Simulation summary

crystal & symmetry & case & functional & remark & net magnetic moment [μB per atom] & expt. \\
\hline
Ni2PdPtMn2 & P4/mmm & - & PBEsol & - & 1.52 & - \\
Co2Ni3Pt5Cu6 & P1 & P1 order with 59% unlike pairs & r2SCAN & - & 0.48 & - \\
MoCrN2 & P4/mmm & at p = 6 GPa & HSE03 & doubtful: the run may have ended in a false, metastable or unconverged electronic or spin state & 0.33 & - \\
PtFeNi4 & Pmmm & - & r2SCAN & - & 1.02 & - \\
MnPd4Cu3Ni & Fmm2 & at 2 GPa & r2SCAN & - & 0.60 & - \\
BaSrCo4O8 & P-3 & -1.5% uniaxial strain along [0001] & r2SCAN & - & 0.00 & - \\
NiCuRb2Cl6 & P-3m1 & (0001) biaxial strain, ε = -1% & MGGAC & - & 0.30 & - \\
AgAu6Fe2 & C2/m & - & mBEEF & - & 0.77 & - \\
FeZnO2 & Pmmm & - & r2SCAN & - & 0.00 & - \\
Co3Ni4 & I4/mmm & +2.4% uniaxial strain along [001], other dimensions held & r2SCAN & - & 1.18 & - \\
Ni5Co2Fe5 & C2/m & - & HSE06 & - & 1.88 & - \\
cubic Al3Pu & - & - & rVV10 & - & 0.00 & - \\
SrFeCr2O8 & P-3m1 & -1% uniaxial strain along [11-20] & mTASK & - & 0.33 & - \\
BiMn2Na3O6 & C2 & - & DD-r2SCANH & - & 0.00 & - \\
Co7Mo & Pmmm & - & GAM & - & 1.47 & - \\
TaWCo6 & Pmm2 & +2% biaxial strain in the (001) plane & PBEsol & - & 0.33 & - \\
SnCrSrPbO6 & F-43m & with the lattice vectors of BaSrCrSnO6 & r2SCAN & - & 0.20 & - \\
CrNaTe2 & R-3m & - & HSE06 & - & 0.75 & CrNaTe2 (P-3m1): saturation moment per atom 0.65 μB (single crystal, in a saturating field, 2 K, SQUID magnetometry) \\
ZnFeSr2O6 & Fm-3m & - & PBEsol & - & 0.40 & - \\
VHfSe3Te & Pm & opposite spins on successive (001) layers & r2SCAN+D3(BJ) & - & 0.03 & - \\
Al2NiCo2Ru3 & P4/mmm & - & PBEsol & - & 0.28 & - \\
VCsSb & P4/nmm & - & HSE06 & - & 0.00 & - \\
Co5Hf & F-43m & - & HISS & - & 1.32 & - \\
Gd2CN2O2 & P-3m1 & with the lattice vectors of Nd2CN2O2 & PBEsol & - & 2.00 & - \\